GaAl3As2PSb (No. 6) by HSE06 → calculated E_g 0.95 eV
Cr3ReFe2Al2 (No. 69) by HSE06 → calculated E_g 0.00 eV
Na2LiAs9 (No. 12) by sX-LDA → calculated E_g 0.00 eV
Zn2SiGeN4 (No. 7) by HSE06 → calculated E_g 4.19 eV
ScNiAs (No. 216), -0.5% biaxial strain in the (001) plane by r2SCAN0 → calculated E_g 1.40 eV
Ga3Al3P4Bi2 (Pmm2), on the lattice of Ga3Al3P4Sb2 by PBEsol → calculated E_g 0.19 eV
Nb5Ni (No. 65) by vdW-DF3-opt1 → calculated E_g 0.00 eV
LaAuSe2 (No. 58), on the lattice of LaAuS2 by r2SCAN → calculated E_g 1.57 eV
BiAlSe3 (R3m) by HSE06+D3(BJ) → calculated E_g 0.83 eV
RuNi5Sn2 (No. 139) by PBEsol+DMFT → calculated E_g 0.00 eV
cubic PbMoO3 by WC → calculated E_g 0.00 eV
Ti2Sn2Te3SSe4 (No. 1), +2.4% shear strain between [010] and [001] by r2SCAN → calculated E_g 0.42 eV
TiMo2Co (No. 44) by HSE06 → calculated E_g 0.00 eV
Ba5CaGa2O2 (I4/mmm) by HSE06 → calculated E_g 0.00 eV
NaMg2AlS4 (No. 121), -1.2% biaxial strain in the (100) plane by DSH → calculated E_g 5.53 eV
Rb2SeCl4IBr (I4mm), -1.2% biaxial strain in the (110) plane by HSE06 → calculated E_g 2.33 eV
Ga2AsP (No. 115), 4 + 4 superlattice by HSE06 → calculated E_g 1.95 eV; vs measured: GaP0.5As0.5 (alloy, F-43m): band gap 2.05 eV
NaLaIn2Cl6 (No. 146) by HSE06 → calculated E_g 4.70 eV
MgCu2GeSe4 (No. 121) by GW (G0W0 from r2SCAN) → calculated E_g 0.79 eV
BZO (BaZrO3) (No. 140) by HSE06 → calculated E_g 4.72 eV; vs measured: BaZrO3 (Pm-3m): band gap 4.93 eV (powder, diffuse reflectance)
CaBe2P2 (No. 164) by r2SCAN+rVV10 → calculated E_g 0.99 eV
sulphur dioxide (SO2) (No. 19) by B3LYP → calculated E_g 4.49 eV
ScAlN2 (P-4m2), at 4.5 GPa by B3LYP → calculated E_g 3.89 eV
BaAgZn2 (Fm-3m), on the lattice of BaMgZn2 by HSE12s → calculated E_g 0.00 eV